Calculated properties

Ca3Si4P6 (P2_1/m, no. 11) was studied in r²SCAN, where its cell volume per atom equals 21.1 A^3/atom.
rock salt BaO was studied in r²SCAN+rVV10, where its cell volume per atom equals 21.0 A^3/atom.
W3P (I-42m, no. 121) was studied in r²SCAN, where its cell volume per atom equals 14.5 A^3/atom.
Within r²SCAN, Ti5Sb (C2/m, no. 12) is found to have a cell volume per atom of 17.9 A^3/atom.
Ti10FeSb5 (I422, no. 97) was studied in r²SCAN, where its cell volume per atom equals 17.9 A^3/atom.
Within r²SCAN, YNiP2 (Pnma) (no spin) is found to have a cell volume per atom of 16.5 A^3/atom.
rock salt LaSe (Fm-3m, no. 225) was studied in r²SCAN, where its cell volume per atom equals 28.5 A^3/atom. Experimentally, it has a volume of 27.65 Å³/atom (diffraction).
Within r²SCAN, AgPtO2 (P2/m, no. 10) is found to have a cell volume per atom of 13.5 A^3/atom.